DFT results

## niobium pentafluoride (NbF$_5$) in C2/m
r²SCAN0 results
calculated electronic band gap: 8.38 eV

## boron carbide (B$_4$C) in Cm
B3LYP results
isotropic shear modulus: 219 GPa
polycrystalline Young's modulus E: 504 GPa
isotropic Poisson ratio ν: 0.153
observed: B4C (R-3m): shear modulus = 182 GPa (300 K), Poisson's ratio = 0.21 (298 K, approximate value); B4C (rhombohedral, R-3m): Young's modulus = 450 GPa (293 K)

## Ga$_2$Na$_2$GeS$_6$ in Fdd2
r²SCANh results
cell volume per atom: 23.7 Å³/atom
observed: volume = 23.31 Å³/atom (293 K, diffraction)

## alpha′-V$_2$NaO$_5$
r²SCAN results
cell volume per atom: 12.1 Å³/atom
observed: volume = 12.25 Å³/atom (295 K, diffraction)

## spinel cadmium chromite
LAK results
total magnetic moment per atom: 0.86 μB per atom

## rocksalt lead(II) selenide
rVV10 results
calculated minimum direct energy gap: 0.37 eV
observed: smallest direct gap = 0.29 eV (rocksalt, 300 K, direct)

## cubic Laves phase Ir$_2$La
BEEF-vdW, with its ensemble's spread results
formation energy per atom: -0.74 eV atom⁻¹

## yttrium gallium garnet (Y$_3$Ga$_5$O$_{12}$)
HSE06+D3 results
Debye temperature: 588 K
observed: Debye temperature = 585 K (garnet, from elastic constants)

## silver antimonate (AgSbO$_3$) in Fd$\bar{3}$m, with r2SCAN cell and atomic positions
an optimally tuned hybrid with spin-orbit coupling results
calculated electronic band gap: 3.73 eV
observed: optical gap = 2.3 eV (at room temperature, by spectroscopic ellipsometry, on a polished pressed pellet)

## zinc-blende ZnS in F-43m
r²SCAN results
formation energy per atom: -0.98 eV atom⁻¹
observed: formation enthalpy = -205.98 kJ/mol (298 K, more stable of two crystalline forms)

## h-YMO in P6$_3$cm
BEEF-vdW results
cell volume per atom: 12.8 Å³/atom
observed: volume = 12.52 Å³/atom (200 K, diffraction)

## hcp Gd in P63/mmc
BLYP results
isotropic shear modulus: 20.2 GPa
polycrystalline Young's modulus E: 50.3 GPa
isotropic Poisson ratio ν: 0.243
elastic constant C$_{11}$: 61.7 GPa
elastic constant C$_{12}$: 21.5 GPa
elastic constant C$_{13}$: 15.4 GPa
observed: shear modulus = 22.2 GPa (polycrystal, 300 K, ultrasonic pulse), Young's modulus = 54.8 GPa (hcp, 298 K), Poisson's ratio = 0.259 (α (hcp)), C11 = 66.7 GPa (hcp, single crystal, 298 K), C12 = 25.6 GPa (hexagonal, single crystal, 298 K), C13 = 20.7 GPa (single crystal)

## pyrite-type ruthenium disulphide
r²SCAN results
unit-cell parameter a: 5.632 Å
observed: a = 5.59 Å (pyrite)

## AlTi$_2$C MAX phase in P6$_3$/mmc
PBE0 results
total magnetic moment per atom: 0.06 μB per atom

## TmAu3 in Pmmn
vdW-DF-cx results
unit-cell parameter a: 4.938 Å
cell length b: 5.986 Å
length of lattice vector c: 5.072 Å
observed: a = 5.068, b = 6.03, c = 4.93 Å (diffraction, on the paper's own axes)

## wurtz-stannite MgCu$_2$SiS$_4$
PBE+D3 results
unit-cell parameter a: 7.499 Å
cell length b: 6.358 Å
length of lattice vector c: 6.144 Å
observed: a = 7.563, b = 6.448, c = 6.179 Å (single crystal, single-crystal X-ray diffraction, on the paper's own axes)

## Hg2SO4 in P2/c
HSE results
unit-cell parameter a: 6.273 Å
cell length b: 4.625 Å
length of lattice vector c: 8.565 Å
β angle: 92.87 °
observed: a = 6.28, b = 4.427, c = 8.367 Å (X-ray diffraction, on the paper's own axes)

## strontium metatantalate (SrTa$_2$O$_6$) in Pnma
r²SCAN results
unit-cell parameter a: 11.045 Å
cell length b: 7.640 Å
observed: a = 11.013, b = 7.632, c = 5.621 Å (diffraction, on the paper's own axes)

## NaCl-type lithium bromide
r²SCAN results
formation energy per atom: -1.74 eV atom⁻¹
observed: formation enthalpy = -1.815 eV/atom (298 K, thermochemical tables)

## KYTe$_2$O$_6$ in Pnma
GGA-PBE results
calculated electronic band gap: 3.22 eV

## cadmium chromium selenide spinel
LAK results
cell volume per atom: 23.6 Å³/atom
observed: volume = 22.07 Å³/atom (diffraction)

## smithsonite (zinc carbonate)
B3LYP results
cell volume per atom: 9.7 Å³/atom
observed: volume = 9.39 Å³/atom (diffraction)

## rock-salt SmS in Fm-3m, 4f electrons in the valence
GGA-PBE results
calculated electronic band gap: 0.00 eV
observed: band gap = 0.2 eV (4f-5d transition, approximate)

## NiAs-type SnAu
PET-OMat (a learned potential that was trained on PBE), at its own relaxed structure and not DFT's results
cell volume per atom: 23.9 Å³/atom
observed: volume = 22.35 Å³/atom (diffraction)

## corundum-type titanium sesquioxide in R$\bar{3}$c
GGA-PBE results
isotropic shear modulus: 86.8 GPa
polycrystalline Young's modulus E: 229 GPa
isotropic Poisson ratio ν: 0.320
elastic constant C$_{11}$: 330 GPa
elastic constant C$_{12}$: 157 GPa
elastic constant C$_{13}$: 158 GPa
observed: shear modulus = 94.5 GPa, Poisson's ratio = 0.303 (α-Al2O3 type, 300 K, Hill average of single-crystal constants, ultrasonic pulse)

## Cr2O3 in R-3c
HSE results
calculated minimum direct energy gap: 4.59 eV
observed: Cr2O3 (corundum, R-3c): smallest direct gap = 3.2 eV (film, 300 K, UV-Vis-IR absorption)

## ZrIr in Pm-3m
BEEF-vdW results
Ir spin moment: 0.00 Bohr magnetons

## zinc arsenide (Zn$_3$As$_2$) in P4$_2$/nmc, with r2SCAN cell and atomic positions
r²SCANh results
calculated electronic band gap: 0.71 eV
observed: Zn3As2 (tetragonal): band gap = 0.93 eV (300 K)

## Tl3AsSe3 in R3m, on the r2SCAN+rVV10 structure
HISS results
calculated electronic band gap: 1.14 eV
observed: band gap = 1.3 eV

## bismuth zinc oxyborate in Pba2
HSE06, corrected for spin-orbit coupling results
calculated electronic band gap: 3.47 eV
observed: Bi2ZnB2O7 (phase not stated): band gap = 3.03 eV

## alpha-beryllia, with r2SCAN cell and atomic positions
r²SCANh results
calculated electronic band gap: 9.48 eV
observed: band gap = 10.4 eV

## osmium diselenide (OsSe$_2$) in Pa$\bar{3}$
BEEF-vdW results
unit-cell parameter a: 6.045 Å
observed: a = 5.93 Å (C2 (pyrite type))